Calculated properties

Within DFT (PBEsol), LaLuO3 (P3m1) (-1% biaxial strain in the (0001) plane) is found to have a low-frequency dielectric constant of 20.5. Experimentally, unstrained LaLuO3 (perovskite, Pnma) has a static permittivity of 22 (single crystal). Within DFT-LDA, Ge$_2$BiGaTe$_5$ (R3m, rhombohedral) is found to have a formation enthalpy of -0.13 eV per atom. Within r²SCANh, NbPO5 (Cc) (remark: doubtful: the cell's symmetry or starting geometry may have kept it from a lower structure) is found to have a computed smallest valence-to-conduction band gap at the same k-point of 3.942 eV. Within PET-OMAD-S+D3(BJ) (machine-learned potential), KY$_2$CuS$_4$ (Cmcm, orthorhombic) (+1% biaxial strain in the (001) plane) is found to have a volume per atom of 21.3 A^3/atom. Experiment gives unstrained KY2CuS4 (Cmcm) a volume of 22.50 Å³/atom (diffraction). Within DFT (r2SCAN), Cu$_3$Ag$_3$Sn$_2$ (P4mm, tetragonal) (-4.5% biaxial strain in the (001) plane) is found to have a volume per atom of 16.6 A^3/atom. Within SCAN, S (P3$_1$21, trigonal) is found to have an orientationally averaged effective hole mass (harmonic average) of 0.802 m0. TaWO$_5$ (Amm2, orthorhombic) was studied in DFT (PBE), where its computed band-gap energy equals 0.00 eV. Within SevenNet-l3i5 (machine-learned potential), HfTaAl$_3$C$_4$ (P$\bar{6}$m2, hexagonal) (+1.6% uniaxial strain along [1-100]) is found to have a total energy per atom referenced to zero strain of 2.374 meV/atom and a uniaxial stress σ (positive in tension) of 4.164 GPa.